Compound & Space group & Case & Functional & Remark & Volume [Å3/atom] & expt. \\
\hline
Li2SnTe3 & Imm2 & - & DFT-PBEsol & - & 31.6 & - \\
InBN2 & R3m & - & optB88-vdW & - & 10.9 & - \\
C26H12F2N2O4 & P21/c & - & rVV10 & doubtful: the cell isn't fully relaxed & 10.1 & volume = 10.64 Å³/atom (295 K, diffraction) \\
Pd2Pb & P63/mmc & - & DFT-r2SCAN & - & 18.0 & - \\
tin copper sulfide (Sn2Cu5S7) & C2 & -1.2% (100) biaxial strain & WC & - & 19.2 & unstrained Sn2Cu5S7 (C2): volume = 19.59 Å³/atom (293 K, diffraction) \\
aluminum monoselenide (AlSe) & P63mc & - & DFT (LDA) & - & 24.1 & - \\
K3OsS4 & I4/mmm & - & DFT-r2SCAN & - & 26.7 & - \\
platinum telluride (Pt3Te2) & R32 & - & SCAN & - & 20.5 & - \\